crystal, space group, case, functional, remark, result, experiment
ordered Zr0.5Ti0.5O2, "P21, No. 4", "(100) face, slab thickness = 9.7 Å", DFT (LDA), -, electron affinity 5.03 eV, -
VWCo2Si2, "Pmc21, No. 26", "(010) face, slab thickness = 6.8 Å", DFT-PBEsol, -, work function 4.56 eV, -
ordered WGe0.5Si1.5, "Amm2, No. 38", "(010) face, slab thickness = 9.1 Å", AM05, -, work function 4.36 eV, -
ordered In0.5Ga0.5N, "Pmc21, No. 26", "(010) face, slab thickness = 11.7 Å", PW91, -, ionization potential 5.00 eV, -
HfZrO4, P21/c, "(001) surface, 10.7 Å film", DFT (LDA), -, ionization potential 6.86 eV, -
ordered Sn0.5Ge0.5S2, "I41/a, No. 88", -, rev-vdW-DF2, -, mean electron mass 0.18 electron masses, -
hcp Gd, -, "(0001) face, slab thickness = 5.8 Å", DFT-PBE, -, surface energy 0.83 J/m², -
hcp Cu, "P63/mmc, No. 194", "(10-10) face, slab thickness = 8.7 Å", SevenNet-l3i5 (machine-learned potential), -, surface energy 1.45 J/m², Cu (Fm-3m): mean surface energy 1.78 J/m²
Na3Au, "Fm-3m, No. 225", -, DFT-PBE, -, density of states within about 0.4 eV of the Fermi level 0.295 states/eV per atom; highest zone-centre vibration of the computed cell 190.9 cm⁻¹, -
GaAl2NAs2, Imm2, "(100) surface, 5.7 Å film", DFT (LDA), -, electron affinity 4.69 eV, -
K2Sb2ZrS6, "P-3, No. 147", "neutral Sb vacancy, calculated in a cell of 33 atoms", DFT-PBEsol, doubtful, net spin moment of the cell 0.359 μB; largest spin moment on one atom 0.013 μB, -
TiWAl6, "C2/m, No. 12", -, DFT-PBE, -, density of states within about 0.4 eV of the Fermi level 0.304 states/eV per atom, -
Ta5NbC2N, "P1, No. 1", -, MACE-MPA-0 (machine-learned potential), -, volume 13.9 Å³ per atom, -
PtPdSi2, "P4mm, No. 99", "As-on-Si substitution (next to 4 Pd and 2 Pt), substitution level 1/16", DFT-PBE, -, substitution energy 1.14 eV, -
Al, R-3m, "(10-11) surface, 17.5 Å film", DFT-r2SCAN, -, density of states within about 0.2 eV of the Fermi level 0.245 states/eV per atom, -
wurtzite GaP, "P63mc, No. 186", -, DFT-PBEsol, -, lattice constant a 3.831 Å; lattice constant c 6.316 Å, "GaP (P63mc): a = 3.839, c = 6.34 Å (nanostructure, powder X-ray diffraction)"